Calculated properties

BaF2 (space group P63/mmc, no. 194) / r2SCAN+D3(BJ) / mean atomic volume 17 Å³ per atom; vs experimental value: BaF2 (Fm-3m): volume 19.86 Å³/atom (diffraction)